First-principles data

Calculations on GeC in P3m1 (-1% biaxial strain in the (0001) plane) with rev-vdW-DF2 yield an electronic density of states near the Fermi level (within about 0.2 eV) of 0.189 states/eV per atom, a strain energy per atom of 2.415 meV atom⁻¹ and an average in-plane stress (σxx + σyy)/2 (tensile > 0) of -3.033 GPa.
With HSE06, we obtain for cubic Mo₁₅Ta in Pm3̄m ((001) plane strained biaxially by +0.5%) an electronic density of states near the Fermi level (within about 0.4 eV) of 0.448 states/eV per atom, a strain energy per atom of 1.473 meV atom⁻¹ and an average in-plane stress (σxx + σyy)/2 (tensile > 0) of 2.894 GPa.
Calculations on cubic TaYMgPbO₆ in F4̄3m with HSE06 yield a mass density of 8.048 g/cm^3, an average distance from each atom to its closest neighbor of 2.128 angstrom, a cell parameter a of 7.900 angstrom and a mean bond length between the Pb site and its 12 nearest neighbours of 2.793 angstrom.
Calculations on tetragonal TiPbO₃ with HSE06 yield a computed VBM–CBM gap of 3.21 eV.
Calculations on NpRh2Ge2 in I4/mmm (+1.5% biaxial strain in the (110) plane) with r2SCAN-L yield a magnetic moment of 0.85 μB per atom.
With LAK, we obtain for W5V2 in I4/mmm an electronic density of states near the Fermi level (within about 0.2 eV) of 0.519 states/eV per atom.
Calculations on orthorhombic ZnMgPb₂Te₄ in Pmmm with HSEsol yield a computed VBM–CBM gap of 0.00 eV.
Calculations on stibnite Sb2S3 in Pnma with HSE06+D3 yield a computed minimum direct band gap of 2.006 eV. As measured, it has a smallest direct gap of 1.72 eV (single crystal, direct, optical absorption).
With LDA, we obtain for tetragonal FeRh in I4₁/amd an electronic density of states near the Fermi level (within about 0.2 eV) of 1.563 states/eV per atom, an average electron speed at the Fermi level of 2.334 10⁵ m/s, a spin polarization P close to the Fermi level of 14.73 % and a largest atomic spin magnetic moment of 2.727 μ_B. Measurements on FeRh (CsCl structure, Pm-3m) find an ordered moment of 3 μB (for Fe, neutron scattering).
With PBEsol, we obtain for Zn2Sn2GeO8 in C2/m a CBM effective mass of 0.27 mₑ.
Calculations on tetragonal O in P4₂/mnm (at p = 8 GPa) with sX-LDA (remark: doubtful: the result may have an error that comes from the set-up or the analysis) yield a strong optical absorption onset E_onset at 10 μm⁻¹ of 8.993 eV, a reflectance at 589 nm of 3.447 %, an optical constant n at 589 nm of 1.456 and an optical constant n at 193 nm of 1.548. As measured, O2 (solid) at ambient pressure has a refractive index of 1.25 (4 K).
With r2SCAN+rVV10, we obtain for BaSrSTe in R3m a CBM effective mass of 0.40 mₑ.
Calculations on Ni9PdSn2 in P4/mmm with PBEsol yield a cell volume per atom of 12.1 Å³/atom.
Calculations on orthorhombic Ni₂SbPO₈ in Imm2 with r2SCAN+rVV10 yield a magnetic moment of 0.17 μB per atom.
Calculations on tetragonal AuRhV in I4mm with PBEsol yield an electronic density of states near the Fermi level (within about 0.2 eV) of 0.941 states/eV per atom and an average electron speed at the Fermi level of 2.207 10⁵ m/s.
Calculations on C18H14O2Se2 in P-1 (+0.75% biaxial strain in the (010) plane) with evGW0@r2SCAN yield a computed minimum direct band gap of 2.494 eV.